First-principles data

As2Te3, sheet | HSE06@PBE | calculated E_gap 1.3 eV
Ti2SeS in P-6m2 | HSE03 | calculated E_gap 0.0 eV
Y₃GeF₅ in No. 189 | PBEsol (remark: doubtful: the gap is so narrow that the bands may be crossed or inverted) | calculated E_gap 0.1 eV
Ga₄AlPAs₄ in No. 8, +2.25% biaxial strain in the (001) plane, other dimensions held | r2SCAN | calculated E_gap 1.1 eV
InGaAlN₃ in No. 8 | HSE06@PBE | calculated E_gap 2.4 eV
MoO3, sheet, -1.5% biaxial strain in its plane | GLLB-SC | calculated E_gap 2.9 eV
Si₃CO₈ in No. 12, at 4 GPa | optB86b-vdW | calculated E_gap 3.2 eV
ordered Hf₀.₅Zr₀.₅O₂ in No. 115 | GLLB-SC | calculated E_gap 7.4 eV
tetragonal CaTiO₃ | RPBE | calculated E_gap 2.2 eV; vs experiment: CaTiO3 (Pnma): band gap = 3.4 eV (ceramic, approximate)
MgZn₂O₃ in No. 156 | HSE06@PBE | calculated E_gap 3.0 eV; vs experiment: MgZn2O3 (alloy, P63mc): band gap = 3.99 eV (film, optical transmission)
BeAl in No. 187, at 4 GPa | PBE | calculated E_gap 0.0 eV
KZn₄As₃ in No. 123 | SCAN | calculated E_gap 0.2 eV